Simulation summary

Within DFT-PBE, rock-salt YAs [Fm-3m] (-1.5% uniaxial strain along [001]) is found to have a cell volume per atom of 24.4 Å3/atom. Experiment gives unstrained YAs (Fm-3m) a volume of 24.21 Å³/atom (diffraction). Within PBE+D3(BJ), rhombohedral RbLaAsCl [#160] ((0001)-plane biaxial strain: +0.5%) is found to have an E(ε) − E(0) of 0.312 meV/atom and an average of the two in-plane principal stresses (tension taken as positive) of 0.298 GPa. cubic CuAlCr4S8 [#216] (at p = 4 GPa) was studied in DFT-PBEsol, where its D(E) averaged from about 0.4 eV below to about 0.4 eV above E_F equals 0.171 states/eV per atom, its spin polarisation in the vicinity of the Fermi level equals 24.93 % and its highest spin magnetic moment among all atomic sites equals 2.639 μB. In experiments on CuAlCr4S8 (F-43m) at ambient pressure, the ordered moment is 2.2 μB (for Cr, 2 K, powder neutron diffraction). Within rev-vdW-DF2, MoSeTe [P63mc] is found to have a theoretical bandgap energy of 0.64 eV. trigonal MgHgSeTe [#156] was studied in DFT-PBEsol, where its lowest zone-center optical phonon frequency (negative if imaginary) equals 25.97 cm-1. A two-dimensional crystal of In2GaSe3 (uniaxial ε = -0.5% along the shortest lattice translation) was studied in DFT-PBEsol, where its ionization potential (IP) equals 5.86 eV. Within HSE06@PBE, zinc-blende gallium(III) arsenide [#216] ((110)-plane biaxial strain: +2%) is found to have a theoretical bandgap energy of 0.83 eV. In the lab, unstrained GaAs (cubic, F-43m) shows a band gap of 1.42 eV (direct). Within DFT (r2SCAN), NbTaRuCo5 [Pmm2] is found to have a unit cell dimension a of 3.644 Å, a b lattice parameter of 3.661 Å, a lattice parameter c of 7.314 Å, a crystallographic density D_x of 11.39 g/cm^3, an average nearest-neighbor distance ⟨d_NN⟩ of 2.554 Å and a shortest Nb–X distance (X in the first shell) of 2.550 Å. Within PET-OMAD-S (machine-learned potential), hcp K [P63/mmc] is found to have an energy relative to the body-centred cubic (bcc) structure of -0.08 meV/atom. Within DFT-PBEsol, tetragonal LuYAl2O6 [#123] (at p = 1.5 GPa) is found to have a change in cell volume of -0.677 %. Within DFT (r2SCAN), tetragonal ordered Ga0.125Al0.875As [#115] ((001) plane strained biaxially by +3%, remaining dimensions unchanged) is found to have a theoretical direct band gap of 1.698 eV. rhombohedral ordered Hf0.2Zr0.8O2 [#166] (at p = 5 GPa) was studied in r2SCAN+D3(BJ)-ATM, where its electron band mass equals 0.91 mₑ.